Q: What does r2SCAN give for Ce4MgN5 (I4/mmm) (remark: the magnetic order is undecided)?
A: The maximum on-site magnetic moment is 0.53 Bohr magnetons, the μ_0M_s is 0.00 T, the unsigned degree of spin polarisation at EF is 0.00 % and the ferromagnetic stabilization energy relative to the lowest competing magnetic order is -3 meV per magnetic atom.

Q: What does r2SCAN+U give for Ca5MnO6 (C2/m)?
A: The maximum on-site magnetic moment is 4.35 Bohr magnetons, the μ_0M_s is 0.00 T and the ferromagnetic stabilization energy relative to the lowest competing magnetic order is -2 meV per magnetic atom.

Q: What does r2SCAN give for O3Os (Fd-3m)?
A: The maximum on-site magnetic moment is 0.52 Bohr magnetons, the μ_0M_s is 0.00 T, the unsigned degree of spin polarisation at EF is 0.00 % and the ferromagnetic stabilization energy relative to the lowest competing magnetic order is -34.1 meV per magnetic atom.

Q: What does r2SCAN give for Ge2Ti3 (P4/mbm) (remark: the magnetic order is undecided)?
A: The maximum on-site magnetic moment is 0.37 Bohr magnetons, the μ_0M_s is 0.00 T, the unsigned degree of spin polarisation at EF is 0.00 % and the ferromagnetic stabilization energy relative to the lowest competing magnetic order is -3 meV per magnetic atom.

Task: estimate the r2SCAN result for In2IrO6 (P4_2/mnm).
Answer: maximum on-site magnetic moment 0.38 Bohr magnetons, μ_0M_s 0.00 T and ferromagnetic stabilization energy relative to the lowest competing magnetic order -18 meV per magnetic atom

Q: What does r2SCAN give for Ca4O19Ru6 (I23)?
A: The maximum on-site magnetic moment is 1.34 Bohr magnetons, the μ_0M_s is 0.00 T and the ferromagnetic stabilization energy relative to the lowest competing magnetic order is -164 meV per magnetic atom.

Q: What does r2SCAN+U+rVV10 give for α-CuV2O6 (P-1)?
A: The maximum on-site magnetic moment is 0.71 Bohr magnetons, the μ_0M_s is 0.00 T and the ferromagnetic stabilization energy relative to the lowest competing magnetic order is -6 meV per magnetic atom.
As measured, it has an ordered moment of 0.72 μB (triclinic, for Cu, 0 K, powder neutron diffraction with NMR extrapolation).

Q: What does r2SCAN give for IrLi4O4 (I4/m)?
A: The maximum on-site magnetic moment is 1.26 Bohr magnetons, the μ_0M_s is 0.00 T and the ferromagnetic stabilization energy relative to the lowest competing magnetic order is -9 meV per magnetic atom.

Task: estimate the r2SCAN+U result for Ni3O2(BO3) (Pbam).
Answer: maximum on-site magnetic moment 1.72 Bohr magnetons, μ_0M_s 0.43 T, unsigned degree of spin polarisation at EF 100 % and ferromagnetic stabilization energy relative to the lowest competing magnetic order -9 meV per magnetic atom

Q: What does r2SCAN give for Cd2FeSbO6 (R3)?
A: The maximum on-site magnetic moment is 3.89 Bohr magnetons, the μ_0M_s is 0.00 T and the ferromagnetic stabilization energy relative to the lowest competing magnetic order is -10 meV per magnetic atom.

Task: estimate the r2SCAN result for Ge2Mn2Na (I4/mmm).
Answer: maximum on-site magnetic moment 3.75 Bohr magnetons, μ_0M_s 0.00 T, unsigned degree of spin polarisation at EF 0.00 % and ferromagnetic stabilization energy relative to the lowest competing magnetic order -165 meV per magnetic atom

Q: What does r2SCAN give for Co6Sm3Sn5 (Immm) (remark: 4f moments left out)?
A: The maximum on-site magnetic moment is 1.91 Bohr magnetons, the μ_0M_s is 0.00 T, the unsigned degree of spin polarisation at EF is 0.00 % and the ferromagnetic stabilization energy relative to the lowest competing magnetic order is -42 meV per magnetic atom.